First-principles data

| compound | space group | system | theory | remark | result | observed |
|---|---|---|---|---|---|---|
| AgAu2N | P4/mmm | - | RPBE | - | calculated band gap 0.00 eV | - |
| Rb2CaZnF6 | P4/mmm | on the lattice of K2CaZnF6 | HSE06@PBE | - | calculated band gap 7.33 eV | - |
| Zn8S3Se3Te2 | P3m1, trigonal | - | r2SCAN+D3(BJ)-ATM | - | directionally averaged hole effective mass (harmonic mean) 0.340 m₀ | - |
| AuIn | R-3m, rhombohedral | - | PBE+D3(BJ) | doubtful: it includes the strain energy of another functional's geometry | total energy with respect to the Cm structure -51.79 meV per atom | - |
| LiH | Fm-3m | +2% uniaxial strain along [111], other dimensions held | HSE06@PBE | - | calculated band gap 3.99 eV | - |
| WMoN2 | R3, rhombohedral | - | MACE-MPA-0 (machine-learned potential) | - | heat of formation -0.30 eV per atom | - |
| rock-salt ErSb | Fm-3m, cubic | +1% biaxial strain parallel to (111) | PBE | - | electronic density of states near the Fermi level (within about 0.2 eV) 2.194 states/eV per atom; ⟨vF⟩ 1.110 10⁵ m/s; degree of spin polarisation around EF -78.21 %; maximum atom-resolved spin moment 2.607 Bohr magnetons; E_strained − E_unstrained -111.0 meV per atom; average in-plane stress (σxx + σyy)/2 (tensile > 0) 0.605 GPa | unstrained ErSb (Fm-3m): ordered moment = 7 μB (powder, for Er, neutron diffraction) |
| Al3PAsSb | P3m1 | at 2 GPa | PBE | without LO-TO splitting | highest-frequency Γ mode without LO–TO splitting 420 1/cm | - |
| Co4GeSi3 | R3, rhombohedral | -0.5% biaxial strain parallel to (0001) | r2SCAN | - | E_strained − E_unstrained 0.747 meV per atom; average in-plane stress (σxx + σyy)/2 (tensile > 0) -2.141 GPa | - |
| Cd2STe | P3m1, trigonal | +2% biaxial strain parallel to (0001) | r2SCAN | - | E_strained − E_unstrained 5.797 meV per atom; average in-plane stress (σxx + σyy)/2 (tensile > 0) 1.507 GPa | - |
| Mo2SeTe3 | P3m1, trigonal | +1.2% biaxial strain parallel to (0001) | GW (G₀W₀@PBEsol) | - | calculated band gap 0.82 eV | - |
| CaCdAsI | Pmm2 | - | PBE | doubtful | directionally averaged hole effective mass (harmonic mean) 1.893 m₀ | - |